Calculated properties

CHGNet 0.3.0 (machine-learned potential) gives tetragonal NiRu (P4/mmm, no. 123) (lattice parameters set to NiFe values) (remark: without LO-TO splitting) an ω_max(Γ) of 283 cm^-1.

When Si0.5Ge0.5 (diamond-type random alloy, Fd-3m) is measured, the highest zone-centre phonon is 490 cm⁻¹ (film, 300 K, Raman scattering). MACE-MPA-0 (machine-learned potential) gives SiGe (I-4m2) (remark: without LO-TO splitting) an ω_max(Γ) of 412 cm^-1.